DFT results

When the strontium chromium oxide SrCr$_{3}$O$_{7}$ [Pmmn] is calculated with DFT-r2SCAN, the highest spin magnetic moment among all atomic sites is 2.300 Bohr magnetons.
We ran DFT-r2SCAN on Ge3 Ni4 Pt3 Si1 [P3m1] ((0001) in-plane biaxial strain of +1.6%, no out-of-plane cell relaxation) and found that its electronic DOS in a window of about ±0.4 eV centered on the Fermi energy is 0.431 states/eV per atom.
We ran DFT-PBEsol on the cadmium nickel oxide CdNi$_{2}$O$_{4}$ [I4$_{1}$/a] and found that its mass per unit volume is 6.442 g cm⁻³, its avg. NN distance r$_{NN}$ is 1.912 angstrom, its unit cell dimension a is 6.063 angstrom, its unit cell dimension c is 8.241 angstrom and its shortest Ni–X distance (X any atom) is 1.874 angstrom.
When Ge1 O8 Si1 Sn4 [P3m1] is calculated with MACE-MPA-0 (machine-learned potential), the atomic volume is 16.7 A^3/atom.
We ran DFT-PBEsol on Ga-I (-0.8% [010] uniaxial strain) (remark: without LO-TO splitting) and found that its maximum zone-center phonon frequency (no LO-TO splitting) is 240 cm-1. When unstrained Ga (Cmce) is measured, the highest zone-centre phonon is 246 cm⁻¹ (Raman scattering).
When CaCO3 [Ama2] (at 10 GPa) is calculated with DFT-PBE, the distance from O to its farthest first-shell neighbor is 1.293 angstrom and the relative volume variation is -14.64 %.
We ran DFT-PBE on LiNiVO4 [Cmcm] (+1.8% shear strain between [010] and [100]) and found that its avg. NN distance r$_{NN}$ is 1.799 angstrom, its shortest V nearest-neighbour distance is 1.698 angstrom and its distance from V to its farthest first-shell neighbor is 1.780 angstrom.
When 1T-HfSe2 [P-3m1] (+1.5% biaxial strain in the (0001) plane) is calculated with PBE+D3(BJ) (remark: without LO-TO splitting), the maximum zone-center phonon frequency (no LO-TO splitting) is 213 cm-1.
We ran SevenNet-l3i5+D3(BJ) (machine-learned potential) on Al1 In3 P2 Sb2 [R3m] and found that its formation energy is -0.09 eV/atom.
When Ge1 Mg1 O6 Sn2 [R3] is calculated with MACE-MPA-0 (machine-learned potential), the wavenumber of the lowest-lying optical phonon at the Brillouin zone centre (negative if imaginary) is 60.76 cm-1.
When L12 Pt$_{3}$In [Pm-3m] is calculated with DFT-r2SCAN, the electronic DOS in a window of about ±0.2 eV centered on the Fermi energy is 0.725 states/eV per atom, the mean Fermi velocity ⟨v$_{F}$⟩ is 4.135 10⁵ m/s, the isotropic shear modulus μ (Hill approximation) is 70.99 GPa, the polycrystalline Young's modulus (Hill) is 192.2 GPa, the elastic stiffness constant C$_{11}$ is 286.9 GPa and the elastic stiffness constant C$_{12}$ is 186.1 GPa.
When tetragonal MoB (biaxial ε$_{∥}$ = +3%, (100) plane) is calculated with DFT-r2SCAN, the unit cell dimension c is 17.49 angstrom, the mass per unit volume is 8.243 g cm⁻³, the avg. NN distance r$_{NN}$ is 2.110 angstrom, the shortest B nearest-neighbour distance is 1.852 angstrom, the distance from B to its farthest first-shell neighbor is 1.916 angstrom and the out-of-plane strain ε$_{⊥}$ for the (100) orientation is -1.800 %. Experimentally, unstrained MoB (tetragonal, I41/amd) has a = 3.11, c = 16.95 Å and a density of 8.77 g/cm³ (X-ray density).
When IrPt2 [Immm] (+3% biaxial strain in the (001) plane) is calculated with DFT-PBE, the mean Fermi velocity ⟨v$_{F}$⟩ is 3.374 10⁵ m/s, the strain energy is 35.72 meV per atom and the average in-plane stress (σ$_{xx}$ + σ$_{yy}$)/2 (tensile > 0) is 12.58 GPa.
We ran DFT-PBEsol on gamma-TiAl [P4/mmm] (-2% [100] uniaxial strain) (remark: without LO-TO splitting) and found that its maximum zone-center phonon frequency (no LO-TO splitting) is 311 cm-1.
We ran DFT-PBEsol on the yttrium aluminum oxide YAlO$_{3}$ [R-3c] (+1.5% [0001] uniaxial strain) and found that its strain energy is 2.185 meV per atom and its σ$_{uniaxial}$ (tensile > 0) is 4.898 GPa.
When the yttrium tantalum oxide YTaO$_{4}$ [P-4m2] (P = 10 GPa) is calculated with GW (G₀W₀@PBE), the computed smallest direct gap is 4.197 eV. Measurements on YTaO4 (C2/c) at ambient pressure find an optical gap of 5.0 eV (single crystal, absorption edge from Tauc plots of polarized transmittance).